First-principles data

PbMnF4 [I41/a] was studied in PBE+U, where its net magnetic moment μ equals 0.00 Bohr magnetons per atom. Within DFT (LDA), ordered SrHf0.5Zr0.5O3 [I4/m] (under biaxial strain of -0.8% in the (001) plane) is found to have a strain-induced change in total energy of 1.737 meV/atom and a half-trace of the in-plane stress tensor (compression negative) of -2.667 GPa. Cs2TeCl3Br3 [R3m] was studied in DFT-PBEsol, where its K_0 equals 11 GPa. Within DFT-r2SCAN, zincblende GaN [F-43m] is found to have a V/N of 11.4 Å³/atom. As measured, GaN (P63mc) has a volume of 11.52 Å³/atom (diffraction).